[MACE-MPA-0 (machine-learned potential)] FeCo2Al3 in I4/mmm, I4/mmm order with 67% unlike pairs: transverse sound velocity v_t of the polycrystalline aggregate = 4.480 km/s, Debye temperature Θ_D from the average sound velocity = 653.2 K
[DFT (r2SCAN)] MnRhTe in F-43m: volume per atom = 19.3 Å^3/atom
[hybrid DFT (HSE06)] Be₂SnPbAs₄ in I-4: unit cell dimension a = 5.635 Å, length of lattice vector c = 11.36 Å, theoretical density = 5.927 g/cc, mean distance to the closest neighbouring atom = 2.364 Å, shortest center-to-vertex distance in the Be coordination polyhedron = 2.266 Å, largest Be–ligand distance in the first coordination shell = 2.278 Å
[DFT (PBEsol)] NbMo₅Ir₂ in P-4m2: volume per atom = 15.3 Å^3/atom
[hybrid DFT (HSE06)] Nb3Al2Mo4 in P-3m1: calculated electronic band gap = 0.00 eV
[v2-sregTM] tantalum phosphide (TaP) in Cmcm, (001) in-plane biaxial strain of +2%: R at 589 nm = 48.94 %, 589 nm refractive index = 3.493, extinction coefficient κ (λ = 589 nm) = 2.679, 193 nm refractive index = 2.259, extinction coefficient κ (λ = 193 nm) = 2.630
[r2SCAN+D3(BJ)] SrBi₂O₄ in C2/m: volume per atom = 17.9 Å^3/atom
[hybrid DFT (HSE06)] Bi₃AlO in Pm-3m: calculated electronic band gap = 0.00 eV
[DFT (PBEsol)] Pb2Cd2SnSe5 in R3m, R3m order with 12% unlike pairs: E_form = -0.49 eV/atom
[DFT (r2SCAN)] PdAu₈ in I4/mmm: electronic density of states near the Fermi level (within about 0.2 eV) = 0.275 states/eV per atom
[hybrid DFT (HSE06)] ZrVCu2Ge4 in P4mm: volume per atom = 15.2 Å^3/atom
[hybrid DFT (HSE06)] Mo₃Ru₂Ni in P-6m2: volume per atom = 13.9 Å^3/atom
[DFT (r2SCAN)] Li₂InICl₂ in I-42m: E_form = -1.51 eV/atom
[DFT (PBEsol)] K₂PbBr₆ in I4/m (remark: doubtful): average ε_∞ = 5.551, directionally averaged long-wavelength refractive index = 2.356
[rVV10] WMo₂S₂Se₂Te₂ in P3m1, ordered, space group P3m1, 8% unlike pairs: calculated electronic band gap = 0.00 eV
[DFT (PBEsol)] ordered In₀.₅Al₀.₅P in P-4m2, +1% [001] uniaxial strain (remark: without LO-TO splitting): highest optical phonon frequency at Γ = 410 cm-1
[WC] eta-AuSn₄ in Ccce, +3% [010] uniaxial strain: electronic density of states near the Fermi level (within about 0.2 eV) = 0.460 states/eV per atom
[r2SCAN+D3(BJ)] ZrTaSTe3 in P3m1: unit cell dimension a = 3.733 Å, length of lattice vector c = 13.23 Å, theoretical density = 7.144 g/cc, mean distance to the closest neighbouring atom = 2.740 Å, shortest center-to-vertex distance in the Te coordination polyhedron = 2.820 Å, largest Te–ligand distance in the first coordination shell = 2.863 Å
[r2SCAN+D3(BJ)] GaB₇N₈ in Imm2: theoretical density = 2.746 g/cc, mean distance to the closest neighbouring atom = 1.477 Å, unit cell dimension a = 2.578 Å, unit-cell parameter b = 26.57 Å, length of lattice vector c = 4.546 Å, average distance from the Ga site to its 3 nearest neighbors = 1.648 Å
[DFT (PBEsol)] 36H-silicon carbide in P3m1, (0001) in-plane biaxial strain of -1.5%: volume per atom = 10.1 Å^3/atom; vs experiment: unstrained SiC (P3m1): volume 10.33 Å³/atom (diffraction)
[DFT (PBEsol)] potassium tetratitanate (K₂Ti₄O₉) in C2/m, +2.4% [010] uniaxial strain: CBM effective mass = 2.78 m_0
[DFT (r2SCAN)] Ti₃Fe₄Ga in P4/mmm: unit cell dimension a = 2.930 Å, length of lattice vector c = 11.55 Å, theoretical density = 7.311 g/cc, mean distance to the closest neighbouring atom = 2.511 Å
[DFT (PBEsol)] In4NSb3 in I222, at 8 GPa: largest Sb–ligand distance in the first coordination shell = 3.137 Å, (V − V_0)/V_0 = -10.32 %
[HSEsol] ordered In₀.₈₇₅Ga₀.₁₂₅P₀.₆₂₅Sb₀.₃₇₅ in R3m, (0001) in-plane biaxial strain of +1.5%: volume per atom = 28.0 Å^3/atom